Rb2S [Fm-3m, cubic], with the lattice vectors of Rb2Se
functional: PBEsol0
calculated lowest direct bandgap: 3.583 eV

rock-salt NaF [Fm-3m], +1% uniaxial strain along [111]
functional: HSE06@PBE
calculated lowest direct bandgap: 8.403 eV
observed: unstrained NaF (Fm-3m): band gap 11.5 eV